trigonal RbCd₄S₄Cl (P3m1) by DFT-HSE06 => computed band gap 2.36 eV
tetragonal Sr₂GeP₄ (P4̄c2) by DD-r2SCANH with spin-orbit coupling => computed band gap 0.45 eV
HoScO3 (Pnma) by DFT-PBE (remark: 4f levels left out) => computed band gap 4.54 eV; vs measured: HoScO3 (Pnma): band gap 5.95 eV (film, ellipsometry)
Al2Si2O7 (C2/m) by DFT-HSE06 => computed band gap 7.30 eV
rhombohedral Cs₃Ru₂O₈ (cesium ruthenium oxide) (R3̄m) by DFT-r2SCAN => computed band gap 0.00 eV
ThIrAs (P213) by DFT-r2SCAN => computed band gap 0.00 eV
tetragonal SnBrF₃ (P4/mbm) by DFT-HSE06 => computed band gap 2.34 eV
trigonal Li₇SbS₂ (P3m1) by DFT-HSE06 => computed band gap 1.24 eV
trigonal Bi₂Se₃ (bismuth selenide) (P3̄m1) by HSE06+D3 => computed band gap 0.77 eV; vs measured: Bi2Se3 (tetradymite type, R-3m): band gap 0.28 eV
KCo2S3 (Cmcm) by DFT-r2SCAN => computed band gap 0.00 eV
hexagonal RbYSe₂ (rubidium yttrium selenide) (P6₃/mmc) by DFT-HSE06 => computed band gap 2.82 eV
orthorhombic Fe₃Al₂B₂ (iron aluminum boride) (Cmmm) by DFT-r2SCAN => computed band gap 0.00 eV
trigonal Y₂O₂Se (P3̄m1) by DFT-r2SCAN => computed band gap 2.59 eV
Ti2SiO6 (C2) by DFT-HSE06 => computed band gap 5.72 eV
orthorhombic intermetallic LaPd₂Ga (Cmcm) by DFT-r2SCAN => computed band gap 0.00 eV
Li3MnFe2F12 (I41md) by DFT-HSE06 => computed band gap 3.46 eV
Ba3Lu4O9 (R32) by DFT-HSE06 => computed band gap 4.70 eV; vs measured: Ba3Lu4O9 (R3): band gap 5.64 eV (powder, diffuse reflectance)
cubic intermetallic PaRu₂Tl (Fm3̄m) by DFT-HSE06 => computed band gap 0.00 eV
orthorhombic MgBeTe₂ (magnesium beryllium telluride) (Pna2₁) by DFT-HSE06 => computed band gap 3.26 eV
rhombohedral CsBe₂(BO₃)F₂ (R32) by DFT-HSE06 => computed band gap 7.99 eV; vs measured: optical gap 8.23 eV (UV absorption edge)
monoclinic Na₆(C₂)(CN₂)₂ (C2/m) by DFT-HSE06 => computed band gap 4.59 eV
tetragonal Cs₂PdF₄ (cesium palladium fluoride) (I4/mmm) by DFT-HSE06 => computed band gap 4.57 eV
Ca3MgPb2 (I-42d) by DFT-HSE06 => computed band gap 1.02 eV
K3Bi2(PO4)3 (P-3) by HSEsol => computed band gap 5.02 eV
monoclinic TlPbO₂Cl (P2₁/m) by DFT-HSE06 => computed band gap 2.32 eV
orthorhombic RaTiS₃ (radium titanium sulfide) (Cmc2₁), start: r²SCAN by GW (G0W0 from r2SCAN) => computed band gap 1.09 eV
hexagonal intermetallic Ta₄Zn₃ (P6/mmm) by DFT-r2SCAN => computed band gap 0.00 eV
cubic SbBS₃ (P2₁3) by DFT-HSE06 => computed band gap 2.91 eV
rhombohedral Sr₃Ir₂O₉ (strontium iridium oxide) (R3̄m) by DFT-r2SCAN => computed band gap 0.65 eV
Na2TiS3 (C2/m), start: r²SCAN by GW (G0W0 from r2SCAN) => computed band gap 2.20 eV
monoclinic Cu₂BeSiSe₄ (Pc) by DFT-r2SCAN => computed band gap 1.67 eV
tetragonal KMgAlF₆ (potassium magnesium aluminum fluoride) (P4/nmm) by DFT-HSE06 => computed band gap 8.41 eV